Li₂TaSbO₆ (space group #146) | PBEsol | C13: 97.57 GPa | C33: 289.1 GPa | C44: 124.1 GPa | Poisson's ratio (Voigt–Reuss–Hill average): 0.206 | longitudinal sound velocity v_l (polycrystalline): 6.565 km s⁻¹ | S-wave velocity of the polycrystalline material: 3.997 km s⁻¹
MgGeN2 (space group R3m), -0.75% biaxial strain in the (0001) plane | r²SCAN (remark: without LO-TO splitting) | maximum zone-center phonon frequency (no LO-TO splitting): 844 1/cm
Pb₂CuIn (space group #123), cell parameters taken from Pt₂CuIn | PBEsol | C13: 354.3 GPa | C33: 394.5 GPa | C44: 104.2 GPa | orientationally averaged unscreened plasma frequency: 11.22 eV | in-plane Drude plasma frequency: 11.32 eV | c-axis Drude plasma frequency: 11.04 eV
Ga4TeSe2S (space group R3m), -0.75% uniaxial strain along [11-20] | PBE+D3(BJ) | m_e*: 0.12 m_0
HfTaSiGe (space group Pm) | r²SCAN | calculated band-gap energy: 0.00 eV
Ba₂ZrTiO₆ (space group #225), ε_[110] = -1.5%, uniaxial | rev-vdW-DF2 | hole effective mass (harmonic mean over directions): 1.147 m_0
TiTaNbC3 (space group I4mm), +1% uniaxial strain along [110] | r²SCAN | density of states N(E) averaged over approximately E_F ± 0.2 eV: 0.316 states/eV per atom | strain energy: 2.005 meV/atom | uniaxial stress σ (positive in tension): 6.056 GPa
Lu8Te (space group P-62m), -3% uniaxial strain along [11-20] | PBE | V/N: 28.3 Å^3/atom; vs experiment: unstrained Lu8Te (P-62m): volume = 28.74 Å³/atom (diffraction)
TiNbAlC (space group #187), biaxially strained by +0.8% in the (0001) plane | PET-OMAD-S (machine-learned potential) | V/N: 14.1 Å^3/atom
Li₂PbPBi (space group #99) | vdW-DF-cx | density of states N(E) averaged over approximately E_F ± 0.2 eV: 0.412 states/eV per atom
Si₃C (space group #115), biaxially strained by +1.2% in the (001) plane | Tersoff (force field) | min. optical phonon freq. at Γ (imag. as negative): 332.7 1/cm
YGaO₃ (space group #155) | PBE | calculated band-gap energy: 3.24 eV
Hf2SSe3 (space group P3m1), -1% biaxial strain in the (0001) plane | PBE+D3(BJ) | lattice strain perpendicular to the (0001) planes: 0.377 %
CdZn₂S₃ (space group #156), biaxially strained by +1.2% in the (0001) plane | PBE (remark: without LO-TO splitting) | maximum zone-center phonon frequency (no LO-TO splitting): 320 1/cm
ZrTaGe₂ (space group #123) | MACE-MPA-0 (machine-learned potential) | formation energy: -0.37 eV/atom
ilmenite-type manganese metastannate (space group #148) | MACE-MPA-0 (machine-learned potential) | V/N: 12.6 Å^3/atom; vs experiment: volume = 12.02 Å³/atom (diffraction)
PbSi₃C₂Ge₂ (space group #8) | PBEsol | V/N: 17.9 Å^3/atom
Ta₂WGe₆ (space group #21), ε_[100] = -4.5%, uniaxial | PBE | longest center-to-vertex distance in the W coordination polyhedron: 2.954 Å | average strain perpendicular to the loading direction: 1.004 %
CaTiO2F2 (space group R3m) | r²SCAN (remark: doubtful: it includes the strain energy of another functional's geometry) | formation energy: -3.51 eV/atom
GaS, sheet | RPBE | ionization potential: 6.15 eV
InBP₂ (space group #156) | PBE | density of states N(E) averaged over approximately E_F ± 0.4 eV: 0.099 states/eV per atom
AgCuAl (space group #156) | EAM (force field) (remark: without LO-TO splitting) | maximum zone-center phonon frequency (no LO-TO splitting): 260 1/cm
Sr₅Mn₂SbO₁₀ (space group #139) | PBE+U | lattice constant a: 5.448 Å | lattice constant c: 17.60 Å
Hg5S2Se2Te (space group I-4m2) | PBE | density: 7.392 g/cm³ | average nearest-neighbor distance: 2.683 Å | lattice constant a: 4.435 Å | lattice constant c: 30.90 Å | average distance from the Hg site to its 4 nearest neighbors: 2.705 Å